formula & symmetry & system & method & remark & result & experimental value \\
\hline
elemental iron (Fe) & - & slab model of the (111) surface, about 8 Å thick, with nickel in place of the outermost iron & GGA-PBE & - & density of states within about 0.2 eV of the Fermi level 0.955 states/eV per atom; spin polarisation near the Fermi level -47.13 %; largest spin moment on one atom 2.755 μB & - \\
Sc2O3 & P-3m1 & (0001) surface, 11.1 Å film & GGA-PBEsol & - & theoretical smallest direct gap 4.016 eV & bulk Sc2O3 (cubic, Ia-3): band gap 6.0 eV \\
WCr2P3 & P-6m2 & W_{Cr}[0] defect, 24-atom supercell, referenced to the pure elements & GGA-PBE & - & formation energy 0.27 eV & - \\
Mo3WO12 & Im-3m & - & GGA-PBE & - & volume 13.9 Å³/atom & - \\
hexagonal gallium(III) nitride & - & (10-10) surface plane, 13.8 Å thick film & HSE06@PBE & - & theoretical smallest direct gap 2.876 eV & bulk GaN (wurtzite, P63mc): band gap 3.4 eV (at Γ) \\
ThCd2 & - & slab model of the (11-20) surface, thickness t ≈ 8 Å & r²SCAN & - & work function 4.04 eV & - \\
ZrTiP2Cl2 & Pm & two-dimensional crystal, layer count 2 & HSE06 & doubtful & ionization potential 6.93 eV & - \\
Au3Bi & Pmmn & (001) surface plane, 12.3 Å thick film & GGA-PBE & doubtful & density of states within about 0.2 eV of the Fermi level 0.369 states/eV per atom & - \\
D019 Ti3Ga & P63/mmc & Pb_{Ga} defect, on 1 of 6 sublattice sites & r²SCAN & - & substitution energy 1.11 eV & - \\
GaAl5As6 & Cm & - & r²SCAN & - & lattice constant a 14.89 Å; lattice constant b 4.006 Å; lattice constant c 9.561 Å & - \\
Cu6In3AlGa2O12 & P-31m & - & BLYP & - & theoretical band gap 0.32 eV & - \\
L10 CoPt & - & - & GGA-PBEsol & - & density of states within about 0.2 eV of the Fermi level 1.106 states/eV per atom; mean Fermi velocity 3.952 10⁵ m/s; spin polarisation near the Fermi level -61.50 %; largest spin moment on one atom 1.827 μB & ordered moment 1.7 μB (for Co, on a powder) \\
Hf2TiC3 & P-3m1 & Mn substituting for Ti, 1 in 4 & GGA-PBE & - & density of states within about 0.4 eV of the Fermi level 0.166 states/eV per atom; spin polarisation near the Fermi level -3.49 %; net spin moment of the cell 2.67 μB; largest spin moment on one atom 2.372 μB & - \\
ZrO2 & P42/nmc & - & HSE06@PBE & - & theoretical band gap 6.06 eV & band gap 5.8 eV (tetragonal) \\
Al4As3P & P-43m & - & PET-OMAD-S+D3(BJ) (machine-learned potential) & - & volume 21.6 Å³/atom & - \\
HgSbSe2S & - & two-dimensional crystal & GGA-PBE & - & theoretical band gap 0.80 eV & - \\
PtNiGeSi & Pmn21 & (100) surface plane, 5.3 Å thick film & GGA-PBEsol & - & density of states within about 0.2 eV of the Fermi level 0.439 states/eV per atom & - \\
cobalt monoboride (CoB) & Pnma & (001) surface plane, 3.9 Å thick film & RPBE & - & density of states within about 0.2 eV of the Fermi level 1.127 states/eV per atom & - \\
2H-barium manganese trioxide & P63/mmc & - & GGA-PBE & not the ground state & magnetic moment 0.60 μB/atom & - \\
CdO & Fm-3m & (110) surface, 8.3 Å film & WC & doubtful & density of states within about 0.2 eV of the Fermi level 0.158 states/eV per atom & - \\
1T-TiSe2 & P-3m1 & - & LDA & - & volume 20.1 Å³/atom & volume 21.80 Å³/atom (diffraction) \\
Nb2SC MAX phase & P63/mmc & (11-20) surface plane, 8.2 Å thick film & GGA-PBEsol & - & work function 4.10 eV & - \\
LISe (LiInSe2) & Pna21 & (010) surface plane, 8.4 Å thick film & PET-OMAD-S (machine-learned potential) & - & surface energy 0.39 J/m2 & - \\
rock-salt tantalum monocarbide & Fm-3m & V_{C}[0] defect, supercell size: 32 atoms, chemical potential limit: Ta-rich & SevenNet-0 (machine-learned potential) & - & formation energy -0.52 eV & - \\
GaTe & - & Bi substituting for Te in a sheet, 1 in 18 & AM05 & - & work function 4.88 eV & - \\
K2BrCl & P4/mmm & V_{Cl}[0] defect, calculated in a cell of 32 atoms & GGA-PBEsol & - & net spin moment of the cell 1 μB; largest spin moment on one atom 0.015 μB & - \\
niobium metal (Nb) & - & slab model of the (111) surface, thickness t ≈ 8 Å & r²SCAN & - & density of states within about 0.2 eV of the Fermi level 1.256 states/eV per atom & - \\
ZrTiCS & R3m & - & PET-MAD-S 1.6 (machine-learned potential) & - & lowest optical phonon at the zone centre (negative if imaginary) 195.0 cm⁻¹ & - \\
scandium orthotantalate (ScTaO4) & I41md & (110) surface plane, 7.1 Å thick film & GGA-PBEsol & - & electron affinity 4.26 eV & - \\
CaHfNP & R3m & (11-20) surface plane, 5.3 Å thick film & GGA-PBE & - & ionization potential 4.10 eV & - \\
Ti5C2N3 & C2/m & (100) surface, 13.4 Å film & GGA-PBEsol & - & surface energy 2.13 J/m2 & - \\
In2AlGaSe2Te2 & Pm & - & r2SCAN+D3(BJ) & - & theoretical band gap 0.64 eV & - \\